DFT results

| crystal | space group | case | theory | result | experiment |
|---|---|---|---|---|---|
| Be3HgTe4 | P-43m | - | PET-OMAD-S (machine-learned potential) | G_H 26.23 GPa; Hill-averaged Young's modulus 67.82 GPa; maximum zone-centre vibrational frequency of the computational cell 465.9 1/cm; mixing energy relative to HgTe and BeTe in the F-43m structure 51.77 meV/atom; Poisson's ratio from the Hill-averaged bulk and shear moduli 0.292; speed of sound (longitudinal, polycrystalline) 3.819 km s⁻¹ | - |
| tetragonal magnesium fluoride | - | - | DFT-PBEsol | G_H 51.74 GPa; Hill-averaged Young's modulus 132.7 GPa; C11 136.9 GPa; C12 92.01 GPa; C13 64.34 GPa; C33 201.0 GPa | shear modulus = 54.31 GPa (rutile, single crystal, 298 K, Hill average from single-crystal constants, ultrasonic pulse), Young's modulus = 137 GPa, C11 = 140.8 GPa (single crystal, 300 K), C12 = 87 GPa (tetragonal, single crystal, 298 K), C13 = 62 GPa (single crystal), C33 = 201 GPa (single crystal) |
| rock-salt strontium oxide | Fm-3m | - | DFT-PBE | G_H 55.41 GPa; Hill-averaged Young's modulus 136.5 GPa; C11 160.9 GPa; C12 46.97 GPa; C44 54.40 GPa; Poisson's ratio from the Hill-averaged bulk and shear moduli 0.232 | shear modulus = 58.7 GPa, Young's modulus = 143 GPa (cubic, polycrystal, 293 K, isotropic average from single-crystal data), C11 = 170 GPa (rocksalt), C12 = 46 GPa (rocksalt), C44 = 56 GPa (NaCl type, single crystal, 298 K, adiabatic), Poisson's ratio = 0.21 |
| ilmenite-type MgGeO3 | R-3 | - | DFT-PBEsol | G_H 99.78 GPa; Hill-averaged Young's modulus 252.2 GPa; C11 357.1 GPa; C12 138.1 GPa; C13 84.38 GPa | - |
| ZrHfO4 | I41/a | - | DFT-PBEsol | G_H 76.01 GPa; Hill-averaged Young's modulus 202.2 GPa; C11 487.7 GPa; C12 132.5 GPa; C13 67.91 GPa | - |
| zinc-blende BeS | F-43m | - | DFT-PBEsol | G_H 66.27 GPa; Hill-averaged Young's modulus 162.1 GPa; C11 160.7 GPa; C12 66.07 GPa; C44 83.05 GPa | - |
| zinc silicon nitride | R3m | biaxially strained by +1.5% in the (11-20) plane | DFT-PBEsol | G_H 92.04 GPa; Hill-averaged Young's modulus 233.0 GPa; E(ε) − E(0) 4.835 meV/atom; average in-plane normal stress (+ tensile, − compressive) 5.423 GPa; Poisson's ratio from the Hill-averaged bulk and shear moduli 0.266 | - |
| magnesium germanium nitride | P3m1 | - | SevenNet-l3i5 (machine-learned potential) | G_H 64.62 GPa; Hill-averaged Young's modulus 167.4 GPa; C11 239.0 GPa; C12 110.5 GPa; C13 70.54 GPa; C33 248.9 GPa | - |